{"formula": "BaCuSeF", "sg": "P4/nmm", "xc": "r2SCAN0", "average volume per atom [Å3/atom]": 20.4}
{"formula": "CuFeSe₂ (copper iron diselenide)", "sg": "P-42m", "xc": "GGA-PBE", "average volume per atom [Å3/atom]": 21.5, "measured": "CuFeSe2 (P-42c): volume = 21.12 Å³/atom (diffraction)"}
{"formula": "MgB4", "sg": "Pnma", "xc": "HSEsol", "average volume per atom [Å3/atom]": 8.8, "measured": "volume = 9.04 Å³/atom (diffraction)"}
{"formula": "GaBr₃ (gallium bromide)", "sg": "P2₁/c", "xc": "HSE", "average volume per atom [Å3/atom]": 42.8, "measured": "volume = 32.76 Å³/atom (diffraction)"}
{"formula": "ZrGeTe₄", "sg": "Cmc2₁", "xc": "r2SCAN+D4", "average volume per atom [Å3/atom]": 30.4, "measured": "volume = 29.04 Å³/atom (150 K, diffraction)"}
{"formula": "half-Heusler MnPtSn", "sg": "F-43m", "xc": "r²SCAN", "average volume per atom [Å3/atom]": 20.0, "measured": "volume = 20.47 Å³/atom (diffraction)"}
{"formula": "orthorhombic GeS2", "sg": "Fdd2", "xc": "revPBE", "remark": "it relaxed far from the starting structure", "average volume per atom [Å3/atom]": 31.6, "measured": "volume = 24.82 Å³/atom (diffraction)"}
{"formula": "Pt₂B", "sg": "P6₃/mmc", "xc": "HSE", "average volume per atom [Å3/atom]": 12.7}
{"formula": "ZrIrSn", "sg": "P-62c", "xc": "r²SCAN", "average volume per atom [Å3/atom]": 19.2, "measured": "ZrIrSn (P-62m): volume = 18.88 Å³/atom (diffraction)"}
{"formula": "pyrochlore neodymium zirconium oxide", "xc": "RPBE", "average volume per atom [Å3/atom]": 14.5, "measured": "volume = 13.86 Å³/atom (diffraction)"}
{"formula": "CdI2-type GeI2", "sg": "P-3m1", "xc": "vdW-DF2", "average volume per atom [Å3/atom]": 40.8, "measured": "GeI2 (P-6m2): volume = 32.94 Å³/atom (diffraction)"}
{"formula": "type-I clathrate K₄Si₂₃", "xc": "RPBE", "average volume per atom [Å3/atom]": 21.0, "measured": "volume = 20.24 Å³/atom (diffraction)"}
{"formula": "wurtzite BeO", "sg": "P63mc", "xc": "r²SCAN", "average volume per atom [Å3/atom]": 6.9, "measured": "volume = 6.90 Å³/atom (diffraction)"}
{"formula": "K2Sn2S5", "sg": "C2/c", "xc": "r2SCAN+D4", "average volume per atom [Å3/atom]": 26.3}
{"formula": "tetragonal CeC2", "sg": "I4/mmm", "xc": "B3LYP", "average volume per atom [Å3/atom]": 16.9, "measured": "volume = 16.21 Å³/atom (diffraction)"}
{"formula": "eta-AuSn₄", "sg": "Ccce", "xc": "vdW-DF-cx", "average volume per atom [Å3/atom]": 25.1, "measured": "AuSn4 (Aea2): volume = 24.84 Å³/atom (diffraction)"}
{"formula": "celestine (SrSO4)", "sg": "Pnma", "xc": "GGA-PBEsol", "average volume per atom [Å3/atom]": 12.7, "measured": "volume = 12.83 Å³/atom (diffraction)"}
{"formula": "tetragonal spinel LiZnNbO4", "sg": "P4322", "xc": "B3LYP", "average volume per atom [Å3/atom]": 11.3, "measured": "volume = 11.09 Å³/atom (diffraction)"}
{"formula": "Hg₂SO₄ (mercurous sulphate)", "sg": "P2/c", "xc": "MS2", "average volume per atom [Å3/atom]": 17.0, "measured": "volume = 16.59 Å³/atom (295 K, diffraction)"}
{"formula": "Fe₂B₂O₅ (iron(II) pyroborate)", "sg": "P-1", "xc": "HSE", "average volume per atom [Å3/atom]": 10.1}
{"formula": "berthierite (FeSb₂S₄)", "xc": "r2SCAN+D3", "remark": "D3 may have made this false", "average volume per atom [Å3/atom]": 21.5, "measured": "volume = 21.65 Å³/atom (diffraction)"}
{"formula": "YAlO3", "sg": "Pnma", "xc": "RPBE", "average volume per atom [Å3/atom]": 10.7, "measured": "YAlO3 (P63/mmc): volume = 12.34 Å³/atom (diffraction)"}
{"formula": "B20 iron monosilicide", "xc": "rev-vdW-DF2", "average volume per atom [Å3/atom]": 10.9}
{"formula": "sylvanite (AgAuTe₄)", "xc": "revTPSS", "average volume per atom [Å3/atom]": 27.7, "measured": "volume = 27.81 Å³/atom (diffraction)"}